Within r2SCAN, Hf6CuBi2 (P-62m) is found to have an absorptive part of the interband relative permittivity at 3 eV of 14 and an absorptive part of the interband relative permittivity at 5 eV of 11.
Within r²SCAN+rVV10 shifted to the HSE06 gap, Au2HfTe3 (C2/m) is found to have a b-axis refractive index at 589 nm of 3.99, a refractive index n at 589 nm for polarisation normal to (100) of 4.06 and a RI at 589 nm (along c) of 4.42.
Within HSE06, Tl3Ho2BiTe6 (C2/m) (remark: 4f levels left out) is found to have a calculated direct gap E_g^dir of 1.30 eV.
La2Ag2Au (Amm2) was studied in r2SCAN, where its average atomic basin volume of lanthanum from Bader analysis equals 24.1 Å³, its average atomic basin volume of silver from Bader analysis equals 27.1 Å³ and its average atomic basin volume of gold from Bader analysis equals 27.5 Å³.
Within r2SCAN, UFe2B6 (Immm) is found to have a B 2p orbital occupancy per atom of 2.5 and a boron 2p band centre (filled states only, Fermi level at zero) of -5.45 eV.
The 99Ru Mössbauer spectrum of Y2Ru3Ga (P63/mmc) was studied in r2SCAN, where its isomeric shift of ruthenium referred to Ru metal equals -0.03 mm/s, its Ru quadrupole coupling constant equals -0.46 mm/s, its EFG tensor eigenvalue V_zz for Ru equals -6.00 ×10²¹ V/m² and its electric field gradient asymmetry η at the ruthenium nucleus equals 0.70.
Within r²SCAN + spin-orbit coupling, CsNaAgBr3 (P2_1/m) is found to have a magnitude of the valence-band spin splitting of 0.00 meV, a valence-band linear Rashba/Dresselhaus spin-splitting coefficient of 0.00 eV Å, an energy separation of the spin-split conduction bands of 0.00 meV and a conduction band spin splitting parameter α_c of 0.00 eV Å.
C12H16INO2S (P21) was studied in r²SCAN + spin-orbit coupling, where its magnitude of the valence-band spin splitting equals 17 meV, its valence-band linear Rashba/Dresselhaus spin-splitting coefficient equals 0.16 eV Å and its energy separation of the spin-split conduction bands equals 2 meV.
Within r2SCAN, NiRh4Cu (P4/mmm) is found to have an on-site magnetic moment m_Ni of 0.94 μ_B and an on-site magnetic moment m_Cu of 0.06 μ_B.
Within HSE06, Tl2TiS4 (Pbca) is found to have a calculated direct gap E_g^dir of 2.05 eV, a calculated E_gap with SO coupling of 1.98 eV and a calculated direct gap E_g,dir with spin-orbit coupling included of 2.01 eV.
Gd2S3-type scandium oxide was studied in r2SCAN, where its V/N equals 10.3 Å3/atom. When Sc2O3 (Ia-3) is measured, the volume is 11.80 Å³/atom (diffraction).
Within r²SCAN+rVV10, Rb2KAg3As2 (R-3m) is found to have an energy separation between the two highest valence bands of 0.00 eV.